Simulation summary

crystal & space group & case & theory & remark & ρ(300 K) [uOhm cm] & experiment \\
\hline
TiRhGe & P6$_{3}$/mmc & - & DFT-PBEsol & - & 21 & - \\
TaHfMo$_{2}$P$_{4}$ & Amm2 & on the lattice of TaNbMo2P4 & DFT-PBEsol & - & 25 & - \\
TaRuCoZn & F$\bar{4}$3m & - & DFT-PBEsol & doubtful & 15 & - \\
YPt$_{6}$B$_{2}$ & P6/mmm & - & DFT-PBEsol & - & 8 & - \\
Sc$_{2}$ZrO & P6$_{3}$/mmc & - & DFT-PBEsol & - & 72 & - \\
Y2ZrZn & P4mm & - & DFT-PBEsol & doubtful & 114 & - \\
Al$_{2}$Cu & C2/c & - & DFT-r2SCAN & - & 5 & Al2Cu (I4/mcm): resistivity = 6.5 μΩ cm (295 K) \\
ScTiSnN & P$\bar{6}$m2 & - & DFT-r2SCAN & - & 28 & - \\